First-principles data

* ordered Cs₀.₅Rb₀.₅PF₄ (C2): TASK calculated smallest direct gap 5.983 eV
* Y₂WN₄ (Fddd): GW (G0W0 from HSE06) calculated smallest direct gap 2.329 eV
* LiNbIrIn (F4̄3m): BEEF-vdW (remark: without LO-TO splitting) highest zone-center phonon frequency 450 cm-1
* GaNbO₄ (I4̄m2): DFT (PBEsol) volume 12.1 Å³/atom; vs measured: GaNbO4 (C2): volume 12.59 Å³/atom (diffraction)
* NiAl4Pb (P4/mmm): PET-OMat-S (machine-learned potential) elastic constant C44 2.13 GPa, Poisson's ratio (Hill average) 0.403, longitudinal speed of sound in a polycrystal 3.881 km/s, transverse speed of sound in a polycrystal 1.566 km/s, elastic Debye temperature 195.3 K
* TaPt₂SSe₅ (P3m1), (0001)-plane biaxial strain: -1.6%: rVV10 volume 22.0 Å³/atom
* TeS₂ (R3̄m): rev-vdW-DF2 lowest optical phonon at the zone centre (negative if imaginary) 88.96 cm⁻¹
* HfSeH₂ (I4mm): TASK hole mass (harmonic mean over directions) 0.249 m_e
* HfCo₂B₂ (I4/mmm): PET-OMat-S (machine-learned potential) lowest optical phonon at the zone centre (negative if imaginary) 166.7 cm⁻¹
* TaIrGe (F-43m): PET-MAD-S 1.6 (machine-learned potential) longitudinal speed of sound in a polycrystal 4.641 km/s, transverse speed of sound in a polycrystal 2.398 km/s, elastic Debye temperature 305.2 K
* beta-cristobalite SiO₂ (I4̄2d), (110)-plane biaxial strain: +4.5%: optB88-vdW energy relative to the unstrained cell 15.27 meV/atom, mean in-plane stress, positive in tension 3.849 GPa
* RuRhZnSn (F-43m): MACE-MPA-0 (machine-learned potential) (remark: without LO-TO splitting) highest zone-center phonon frequency 186 cm-1
* CuHg2GaSe4 (I-4): DFT (LDA) volume 24.2 Å³/atom
* TiNiSi (P4/nmm): SCAN volume 13.1 Å³/atom; vs measured: TiNiSi (Pnma): volume 13.19 Å³/atom (diffraction)
* CaTi₂Pt₂ (I4/mmm), with the lattice vectors of CaZr₂Pt₂: MS-B86bl density of states within about 0.2 eV of the Fermi level 0.649 states/eV per atom
* SrYNO (P4/mmm): DFT (PBEsol) volume 15.5 Å³/atom